Computed values

Sr2TiSnO6 (space group Fm-3m) was studied in HSE06+D3(BJ), where its calculated minimum vertical band gap equals 4.900 eV.
SrGa2 (space group P6/mmm) (-4.5% strain applied along the [1-100] axis) was studied in DFT-r2SCAN, where its minimum optical phonon frequency ω_min at the Γ point (imaginary modes negative) equals 73.39 1/cm.
KScZn2F8 (space group Cm) was studied in DFT-PBE, where its unit-cell parameter a equals 15.83 Å, its b equals 3.861 Å, its c lattice constant equals 5.649 Å, its ρ equals 3.530 g cm⁻³, its mean nearest-neighbour distance equals 2.035 Å and its β angle of the conventional unit cell equals 92.15 °.
Within DFT-PBE, NaCoO2 (space group Pmmn) is found to have a largest single-site spin moment (m_max) of 1.595 Bohr magnetons.
Within HSE06@PBE, Al4P2BiSb (space group Pmm2) (remark: doubtful: the step to a band edge, which was taken from another method's bands, may not hold here) is found to have a calculated energy gap of 0.8 eV.
Within SevenNet-l3i5 (machine-learned potential), ScAlN2 (space group P4/mmm) (ε_biax = +2.4% in the (100) plane, all other strains zero) is found to have an elastic strain energy of 18.58 meV per atom and an avg. in-plane stress (+ = tension) of 11.53 GPa.
Within DFT-PBEsol, IrO2 (space group P42/mnm) (+1.5% biaxial strain in the (001) plane, other dimensions held) is found to have a mean nearest-neighbour distance of 1.983 Å, a shortest bond length from Ir to its first coordination sphere of 1.983 Å and a maximum first-shell bond length around iridium of 2.008 Å.
Within DFT-HSE06, LiAgO (space group C2/c) (at 2.5 GPa) is found to have a calculated energy gap of 1.8 eV.
BTaC2 (space group P3m1) (at the lattice parameters of BVC2) was studied in DFT-r2SCAN, where its N(E) within ~0.2 eV of EF equals 0.343 states/eV per atom.
Al8As7Sb (space group Pm) (-2.4% uniaxial strain along [010]) was studied in GFN1-xTB (tight binding), where its atomic volume equals 22 A^3/atom.
Ge3Bi2Te6 (space group R3m) was studied in rev-vdW-DF2, where its atomic volume equals 31 A^3/atom. As measured, Ge3Bi2Te6 (R3m) has a volume of 28.37 Å³/atom (diffraction).
Within DFT-PBEsol, WMo2N3 (space group C2/m) (biaxial ε∥ = +3%, (001) plane) is found to have a maximum first-shell bond length around tungsten of 2.182 Å and a lattice strain Δd/d0 of the (001) planes of -1.772 %.
Within PET-OMAD-S (machine-learned potential), LaScPb (space group I4/mmm) is found to have an elastic stiffness coefficient c44 of 8.15 GPa.
Within DFT-PBEsol, BaFe2P2I2 (space group Immm) (spins ferromagnetic) is found to have a unit-cell parameter a of 5.091 Å, a b of 7.093 Å, a c lattice constant of 9.997 Å, a ρ of 5.196 g cm⁻³ and a mean nearest-neighbour distance of 2.386 Å.
Within PET-OMat-S (machine-learned potential), NdIrGe3 (space group I4mm) is found to have a minimum optical phonon frequency ω_min at the Γ point (imaginary modes negative) of 74.92 1/cm.
Ga2Al2BP5 (space group R3m) was studied in PET-OMat-S+D3(BJ) (machine-learned potential), where its Hill-averaged shear modulus GH equals 52.10 GPa, its aggregate Young's modulus Y (VRH) equals 132.2 GPa, its ν_VRH equals 0.268, its Vickers hardness predicted by an empirical model equals 7.867 GPa, its longitudinal sound velocity vl (polycrystalline) equals 7.134 km/s and its shear sound speed (polycrystalline) equals 4.014 km/s.
Within DFT-PBEsol, MnFe3 (space group P4/mmm) is found to have a net spin moment of 1.8 μB per atom.
Within DFT-PBEsol, TaTiSi2 (space group P21/m) is found to have an atomic volume of 15 A^3/atom.
In2PSb (space group P3m1) was studied in DFT-PBEsol, where its atomic volume equals 30 A^3/atom.
Co3O4 (space group Fd-3m) was studied in LDA+U, where its largest single-site spin moment (m_max) equals 2.721 Bohr magnetons. In the lab, it shows an ordered moment of 3.26 μB (spinel, powder, for Co, 4.2 K, neutron diffraction).
Within PBEsol+D3(BJ), petedunnite (CaZnSi2O6) is found to have a calculated energy gap of 4.2 eV.
Within DFT-PBE, PbHf3Se8 (space group Cmmm) is found to have a N(E) within ~0.4 eV of EF of 0.422 states/eV per atom.
Within DFT-PBEsol, Li2NiAlO4 (space group C2/m) (biaxial ε∥ = -1.5%, (001) plane) is found to have a unit-cell parameter a of 9.472 Å, a b of 2.798 Å, a c lattice constant of 4.889 Å, a ρ of 4.253 g cm⁻³, a mean nearest-neighbour distance of 1.944 Å and a shortest bond length from Al to its first coordination sphere of 1.896 Å.
Within optB86b-vdW, VPt3Se8 (space group P-3m1) (-2% strain applied along the [1-100] axis) is found to have a net spin moment of 0.1 μB per atom.
Within DFT (LDA), berndtite (SnS2) (space group P-3m1) (biaxial ε∥ = -1.6%, (0001) plane) is found to have an atomic volume of 21 A^3/atom.
KLaIrO4 (space group I4mm) was studied in RPBE, where its N(E) within ~0.2 eV of EF equals 0.528 states/eV per atom.
Within DFT-PBEsol, δ-WN (space group P-6m2) (+3.6% [1-100] uniaxial strain, lateral dimensions fixed) (remark: doubtful) is found to have an elastic strain energy of 26.24 meV per atom.
erniggliite (Tl2As2SnS6) (biaxial ε∥ = -1.2%, (0001) plane) was studied in HSE06@PBE, where its calculated minimum vertical band gap equals 1.899 eV. In experiments on unstrained Tl2As2SnS6 (P-3), the band gap is 1.68 eV (powder, diffuse reflectance).
Within rSCAN, CsWN2F (space group P4/mmm) is found to have a N(E) within ~0.2 eV of EF of 0.386 states/eV per atom.
Within SevenNet-l3i5 (machine-learned potential), Ba2InNbO6 (space group P4/mmm) is found to have a bulk modulus of 128 GPa.
Within r2SCAN+rVV10, Lu2LaAlO6 (space group I4/m) (remark: doubtful) is found to have a harmonic average of the effective mass of holes over crystal directions of 1.548 m₀.
Within MACE-MPA-0 (machine-learned potential), Zr3GeO8 (space group Cmmm) is found to have a heat of formation of -3.0 eV/atom.